According to HSE06+BSE, AlB4N5 (Imm2) has a refractive index at 589 nm including excitonic effects of 2.154.

In experiments on unstrained MgO (Fm-3m), the refractive index is 1.735 (at 589 nm). According to HSE06+BSE, magnesium oxide (MgO) (P42/mnm) (-1.5% uniaxial strain along [110]) has a refractive index at 589 nm including excitonic effects of 1.817.

At the G0W0+BSE level, stannous chloride (SnCl2) (C2/m) shows a refractive index at 589 nm including excitonic effects of 2.430.

At the HSE06+BSE level, HP1-silicon disulfide (P21/c) (at 2 GPa) shows a refractive index at 589 nm including excitonic effects of 2.377.

At the HSE06+BSE level, Y2La4O9 (P-3m1) shows a refractive index at 589 nm including excitonic effects of 2.158.

At the HSE06+BSE level, Mg2SnSiN4 (I-42m) (at 2 GPa) shows a refractive index at 589 nm including excitonic effects of 2.340.

According to HSE06+BSE, bismuth phosphate (BiPO4) (Cmcm) has a refractive index at 589 nm including excitonic effects of 2.161.

At the G0W0+BSE level, Ca3SrF8 (Pm-3m) shows a refractive index at 589 nm including excitonic effects of 1.516.

At the G0W0+BSE level, Li6Br2ICl3 (P1) shows a refractive index at 589 nm including excitonic effects of 1.782.

As measured, unstrained LaAlO3 (R-3c) has a refractive index of 2 (at 1240 nm, spectroscopic ellipsometry). According to HSE06+BSE, rhombohedral LAO (R-3c) (+1.6% uniaxial strain along [0001], other dimensions held) has a refractive index at 589 nm including excitonic effects of 2.153.

According to HSE06+BSE, AlMg2NaS4 (I-42m) (+1.2% biaxial strain in the (100) plane) has a refractive index at 589 nm including excitonic effects of 2.245.

According to HSE06+BSE, CuCNS (P63mc) has a refractive index at 589 nm including excitonic effects of 2.386.

Measurements on Zn2SiO4 (R-3) find a refractive index of 1.72. At the HSE06+BSE level, zinc silicate (Zn2SiO4) (I-42d) shows a refractive index at 589 nm including excitonic effects of 1.809.

At the HSE06+BSE level, ZrGeO4 (Pmn21) (on the lattice of TiGeO4) shows a refractive index at 589 nm including excitonic effects of 2.089.

At the HSE06+BSE level, Al7GaN8 (Cmmm) (-1% biaxial strain in the (001) plane) shows a refractive index at 589 nm including excitonic effects of 2.340.

Experimentally, unstrained HfO2 (phase not stated) has a refractive index of 2.122 (at 589 nm). At the HSE06+BSE level, ferroelectric orthorhombic hafnia (-2% biaxial strain in the (001) plane) shows a refractive index at 589 nm including excitonic effects of 2.255.